EuPd2Sn2 (P4/nmm): theory against experiment

### Lattice constant c
| source | value | notes |
|---|---|---|
| experiment | 10.458 Å | single crystal, single-crystal X-ray diffraction |
| PBE+U | 11.01 Å | calculated |
| DFT-PBEsol | 10.69 Å | calculated |

### Lattice constant a
| source | value | notes |
|---|---|---|
| experiment | 4.624 Å | single crystal, single-crystal X-ray diffraction |
| DFT-PBEsol | 4.536 Å | calculated |
| PBE+U | 4.631 Å | calculated |